DFT results

- rhombohedral SiGe (R3̄m): PET-OMat-S (machine-learned potential) lowest optical phonon frequency at Γ (imaginary shown as negative) 53.28 cm^-1
- Ag2ThBr6 (P-31m): rVV10 bulk modulus 19 GPa
- tetragonal LaAuGa₃ (I4mm), constrained to the LaNiGa₃ lattice: GGA-PBEsol ρ0λ along c 20.80 10⁻¹⁶ Ω m²
- MgZn2CdTeSSe2 (Pm): PET-MAD-S 1.6+D3(BJ) (machine-learned potential) volume 25.2 Å³ per atom
- RbAgCl2 (P4/nmm): HSE formation energy per atom -1.33 eV atom⁻¹
- orthorhombic Zr₂AuP (Amm2): HSE lowest optical phonon frequency at Γ (imaginary shown as negative) 106.2 cm^-1
- orthorhombic SnGeSSe (Pmmn): GGA-PBEsol lattice parameter along the a axis 3.984 angstrom, unit-cell parameter b 5.653 angstrom, lattice parameter c 8.030 angstrom, density 5.554 g cm⁻³, nearest-neighbor distance averaged over all atoms 2.750 angstrom, min. Se–1NN distance 2.821 angstrom
- Al4PN3 (P-43m): PET-MAD-S 1.6 (machine-learned potential) lattice thermal conductivity at 300 K, averaged over x, y and z 92.07 W/mK, isotropic average of the lattice thermal conductivity tensor at 300 K in the absence of isotopic disorder 92.10 W/mK
- Ga2PAs (P3m1), +1% biaxial strain in the (0001) plane, other dimensions held: HSE calculated energy gap 1.55 eV [expt.: unstrained Ga2PAs (alloy, F-43m): band gap = 2.0 eV (300 K)]
- tetragonal MgNb₂Ni₃ (P4/mmm), constrained to the MgNb₂Ir₃ lattice: mBEEF electronic DOS in a window of about ±0.2 eV centered on the Fermi energy 1.008 states/eV per atom
- monoclinic Ta₂GeP (Pc): HSE volume 16.6 Å³ per atom
- MnFeAuC (P2/m): LDA (remark: doubtful: it includes the strain energy of another functional's geometry) formation energy per atom 0.04 eV atom⁻¹
- monoclinic Sb₂SSeTe (P2₁/m): HSE06+D3(BJ) formation energy per atom -0.23 eV atom⁻¹
- TeSe2 (P41212): HSE formation energy per atom 0.14 eV atom⁻¹
- trigonal HfTi₃Si₂ (P3̄m1): HSE (remark: doubtful: it includes the strain energy of another functional's geometry) formation energy per atom -0.63 eV atom⁻¹
- rhombohedral MgSiO₃ (R32): PET-OMat-S (machine-learned potential) lowest optical phonon frequency at Γ (imaginary shown as negative) 218.3 cm^-1, lattice thermal conductivity at 300 K, averaged over x, y and z 14.07 W/mK, κL (⊥ c, 300 K) 12.34 W/mK, c-axis phonon thermal conductivity κph at T = 300 K 17.54 W/mK, isotropic average of the lattice thermal conductivity tensor at 300 K in the absence of isotopic disorder 14.22 W/mK [expt.: MgSiO3 (enstatite, Pbca): thermal conductivity = 4.5 W/(m K) (298 K, average of literature measurements, mostly 20-35 C), thermal conductivity = 4.47 W/(m K) (293 K)]
- CrB-type VB: r²SCAN electronic DOS in a window of about ±0.2 eV centered on the Fermi energy 0.290 states/eV per atom, average Fermi velocity 4.149 10⁵ m/s
- monoclinic CsRbK₂Au₂Sb₂ (Pm), -1% isotropic strain within the (001) plane: r²SCAN (remark: doubtful) static k value 11.9
- monoclinic Zn₃PI₃ (Pm), uniaxially strained by -2.4% along [100]: GGA-PBEsol E(ε) − E(0) 3.269 meV per atom, uniaxial stress σ (positive in tension) -1.524 GPa
- CdI2-type HfS₂, (0001)-plane biaxial strain: +1.5%, cell clamped out of plane: PBE0 calculated lowest direct bandgap 3.511 eV
- Nb2Ir3 (Immm): HSE volume 15.4 Å³ per atom
- monoclinic K₂Ag₂ThS₄ (C2/m), uniaxial strain ∥ [100]: +1.6%, transverse dimensions constant: r²SCAN calculated lowest direct bandgap 1.892 eV
- tetragonal GdCuOSe (P4/nmm): MACE-MPA-0 (machine-learned potential) lowest optical phonon frequency at Γ (imaginary shown as negative) 43.17 cm^-1
- orthorhombic V₆MoW₃ (Amm2): PET-MAD-S 1.6 (machine-learned potential) bulk modulus 184 GPa